Computed values

Task: estimate the r2SCAN meta-GGA result for rhombohedral LiVH3 in R-3c.
Answer: largest altermagnetic splitting 0.08 eV and lead of the best altermagnetic order over the best other 95.0 meV per magnetic atom

Q: What does GGA-PBE give for TlEuI3 in Cmcm?
A: The formation energy is -1.25 eV/atom.

In the lab, PbS (Fm-3m) shows a volume of 26.06 Å³/atom (250 K, diffraction).
Task: estimate the r2SCAN meta-GGA result for monoclinic lead monosulfide in P21/m.
Answer: volume 47.2 Å³/atom

Task: estimate the r²SCAN+rVV10 result for cubic Rb2AuBr in Fm-3m.
Answer: shear modulus 12 GPa and Young's modulus 29 GPa

Task: estimate the r²SCAN+rVV10 result for monoclinic Tl2PtI5 in P2/m.
Answer: density 6.72 g/cm³, energy above competing phases 39 meV/atom and cohesive energy 2.69 eV/atom

Task: estimate the r2SCAN meta-GGA result for beta-NiZn in Pm-3m (no spin).
Answer: theoretical band gap 0.00 eV

Task: estimate the GGA-PBE result for tetragonal Pu3Ru2Tl in P4/mmm.
Answer: net magnetic moment 1.46 μB/atom

Task: estimate the r²SCAN+U result for monoclinic NbV3O4 in P2.
Answer: density 6.26 g/cm³ and energy above competing phases 214 meV/atom

Q: What does r2SCAN meta-GGA give for Tl3CrTe3 in P63/m?
A: The largest atomic moment is 3.20 μB, the magnetisation is 0.00 T and the lead of parallel spins over the best other order is -7 meV per magnetic atom.

Experiment gives ZrW2 (Fd-3m) a volume of 18.36 Å³/atom (diffraction).
Task: estimate the r2SCAN meta-GGA result for ZrW2 in P63/mmc (no spin).
Answer: volume 18.5 Å³/atom

Q: What does r2SCAN meta-GGA give for Er2TiIr2Si3 in Cmcm (remark: 4f moments left out; the magnetic order is undecided)?
A: The largest atomic moment is 0.08 μB, the magnetisation is 0.01 T, the size of the spin polarisation at Fermi level is 7 % and the lead of parallel spins over the best other order is 0.3 meV per magnetic atom.

Task: estimate the r2SCAN meta-GGA result for NiMnS2 in P3m1.
Answer: largest atomic moment 4.01 μB, magnetisation 0.53 T, size of the spin polarisation at Fermi level 89 % and lead of parallel spins over the best other order 42 meV per magnetic atom

Task: estimate the r²SCAN+rVV10 result for Mn3V7O10 in P2/m.
Answer: density 5.69 g/cm³, energy above competing phases 99 meV/atom and cohesive energy 5.83 eV/atom

Task: estimate the HSE06 hybrid DFT result for rhombohedral Be2V3F13 in R-3m.
Answer: band gap by HSE06 3.54 eV

Experiment gives Cs2SiF6 (Fm-3m) a volume of 19.52 Å³/atom (diffraction).
Q: What does r²SCAN+rVV10 give for cubic cesium silicofluoride in Fm-3m?
A: The volume is 18.8 Å³/atom.

Task: estimate the r2SCAN meta-GGA result for tetragonal CsRbAgF6 in I-4m2.
Answer: volume 19.3 Å³/atom

Q: What does DD-RSH-CAM with spin-orbit coupling give for orthorhombic ZnAlPSe in Pmn21?
A: The theoretical band gap is 3.37 eV.

Q: What does r2SCAN meta-GGA give for hexagonal ordered MnSb0.5As0.5 in P-6m2?
A: The density is 6.49 g/cm³, the energy above competing phases is 38 meV/atom, the cohesive energy is 3.27 eV/atom and the states at Fermi level is 0.42 per eV per atom.

Q: What does r2SCAN meta-GGA give for rhombohedral LiBe2(BO3)F2 in R32?
A: The density is 2.42 g/cm³, the energy above competing phases is 136 meV/atom and the cohesive energy is 5.76 eV/atom.

Q: What does r²SCAN+U+rVV10 give for orthorhombic MnFe2O2F4 in Pbcn?
A: The density is 4.50 g/cm³ and the energy above competing phases is -12 meV/atom.

Q: What does r2SCAN meta-GGA give for Fe7RhN2 in Fm-3m?
A: The volume is 11.1 Å³/atom.

In experiments on Li4SnS4 (orthorhombic, Pnma), the density is 2.552 g/cm³ (X-ray density).
Q: What does r2SCAN meta-GGA give for tetragonal lithium orthothiostannate in I-42m?
A: The density is 2.36 g/cm³ and the cohesive energy is 3.51 eV/atom.

Task: estimate the r2SCAN meta-GGA result for monoclinic NaAlTiO4 in Pm (no spin).
Answer: formation energy -2.99 eV/atom

Q: What does r2SCAN meta-GGA give for monoclinic Mg5FeGe3 in C2/m?
A: The largest atomic moment is 3.21 μB, the magnetisation is 0.00 T, the size of the spin polarisation at Fermi level is 0.0 % and the lead of parallel spins over the best other order is -42 meV per magnetic atom.